DFT results

| formula | space group | system | functional | remark | result | measured |
|---|---|---|---|---|---|---|
| WMoSe2Te2 | P3m1 | +0.75% uniaxial strain along [11-20] | RPBE | doubtful | m$_e$* 0.57 m_0 | - |
| CsLuSeTe | Pmm2, orthorhombic | - | PET-OMat-S (machine-learned potential) | - | formation energy per atom -1.3 eV per atom | - |
| Hf$_2$SnO$_6$ | Immm, orthorhombic | - | PBEsol | without LO-TO splitting | top zone-centre optical mode 658 cm^-1 | - |
| In$_2$O | Pn$\bar{3}$m, cubic | - | PBE | - | atomic volume 22 Å^3/atom | - |
| glaserite-type K3NaSe2O8 | P-3m1 | +3% uniaxial strain along [1-100] | MACE-MPA-0 (machine-learned potential) | - | strain energy 1.846 meV per atom; uniaxial stress (+ tensile, − compressive) 1.131 GPa | - |
| Mg$_5$S$_3$SeTe | R3m, rhombohedral | - | PBEsol | - | atomic volume 25 Å^3/atom | - |
| Rh₃NdC | Pm-3m | +0.75% isotropic strain within the (001) plane | revPBE | - | atomic volume 15 Å^3/atom | - |
| TaWN$_2$ | Pmm2, orthorhombic | - | r2SCAN | - | atomic volume 11 Å^3/atom | - |
| GeSe | - | sheet | PBEsol | - | electron affinity χ 3.4 eV | - |
| chlorargyrite (AgCl) | - | - | r2SCAN+D3(BJ) | - | calculated direct band gap 3.619 eV | smallest direct gap = 5.1 eV (roughly, at an unstated temperature, from the absorption edge) |
| CuAuBrI | Pmm2, orthorhombic | at a pressure of 1.5 GPa | PBEsol | - | distance from Cu to its farthest first-shell neighbor 2.533 Å; relative volume change -2.917 % | - |
| SnSiO$_4$ | Pmma, orthorhombic | at a pressure of 3 GPa | GLLB-SC | - | m$_e$* 0.64 m_0 | - |
| Li$_2$W$_2$O$_7$ | P$\bar{1}$, triclinic | (001) biaxial strain, ε$_∥$ = +2%, ε$_⊥$ = 0 | GLLB-SC | doubtful | hole effective mass (harmonic mean over directions) 5.643 m_0 | - |
| PtAgCuAl | Pmmm, orthorhombic | - | optB88-vdW | - | formation energy per atom -0.4 eV per atom | - |
| InGaScAlO6 | Cm | at 5 GPa | mBJ | - | calculated energy band gap 4.8 eV | - |
| In$_4$Ga$_4$SSe$_7$ | Pm, monoclinic | -2.4% [010] uniaxial strain | PBE+D3(BJ) | - | m$_e$* 0.11 m_0 | - |
| BaSrPb$_2$O$_6$ | P4mm, tetragonal | - | PBEsol | - | DOS within ~0.2 eV of E$_F$ 0.369 states/eV per atom | - |
| Ta$_3$W$_3$C$_2$N | P3, trigonal | - | SevenNet-l3i5 (machine-learned potential) | without LO-TO splitting | top zone-centre optical mode 557 cm^-1 | - |
| Cu2PbPAs | P4mm | - | PET-OMAD-S (machine-learned potential) | - | frequency of the lowest Γ-point optical mode (negative values denote imaginary frequencies) 49.86 cm^-1 | - |
| PbRuO$_3$ | Pm$\bar{3}$m, cubic | fixed BaRuO$_3$ cell | PBE | - | DOS(E$_F$) 0.406 states/eV per atom; spin polarization near E$_F$ -16.98 %; largest on-site spin moment 1.192 Bohr magnetons | - |
| SrCaCu$_2$O$_4$ | P4/mmm, tetragonal | ε$_{biax}$ = -3% in the (110) plane | PBEsol | - | DOS within ~0.2 eV of E$_F$ 0.177 states/eV per atom; strain energy 19.75 meV per atom; mean in-plane stress σ$_∥$ (positive = tensile) -8.702 GPa | - |
| CaZrNi$_6$Si$_4$ | P6/mmm, hexagonal | - | MACE-MPA-0 (machine-learned potential) | - | formation energy per atom -0.6 eV per atom | - |
| GaAlBN3 | P3m1 | at 4 GPa | PBE | - | relative volume change -1.813 % | - |
| W2SSe2Te | Cm | +2.4% shear strain between [001] and [010] | HSE06@PBE | - | calculated direct band gap 1.640 eV | - |
| tetragonal BaTiO$_3$ | P4mm, tetragonal | -2% [001] uniaxial strain | SevenNet-0 (machine-learned potential) | - | strain energy 0.893 meV per atom; uniaxial stress (+ tensile, − compressive) -1.076 GPa | - |
| CeOTe | F$\bar{4}$3m, cubic | - | r2SCAN+D3(BJ) | - | frequency of the lowest Γ-point optical mode (negative values denote imaginary frequencies) -115.9 cm^-1 | - |
| SrCaSn | Pnma | - | PBE | - | a 8.459 Å; b-axis lattice constant 5.189 Å; unit cell dimension c 9.666 Å; D$_{calc}$ 3.857 g cm⁻³; nearest-neighbor distance averaged over all atoms 3.302 Å | a = 8.421, b = 5.168, c = 9.685 Å (single crystal, single-crystal X-ray diffraction, on the paper's own axes) |
| MgZnTe$_2$ | P3m1, trigonal | ε$_{biax}$ = +1.2% in the (0001) plane | HSE06@PBE | - | calculated direct band gap 2.193 eV | - |
| ScNbO$_4$ | P$\bar{4}$m2, tetragonal | - | MACE-MPA-0+D3(BJ) (machine-learned potential) | - | formation energy per atom -3.1 eV per atom | - |
| Ru2Co3AgAl6 | P-3m1 | - | PBE | - | formation energy per atom -0.5 eV per atom | - |
| Al$_2$InGaO$_6$ | R3, rhombohedral | - | PBEsol | - | m$_e$* 0.29 m_0 | - |
| Co$_4$GeSi$_3$ | P2$_1$, monoclinic | at a pressure of 5 GPa | SevenNet-0 (machine-learned potential) | - | atomic volume 11 Å^3/atom | - |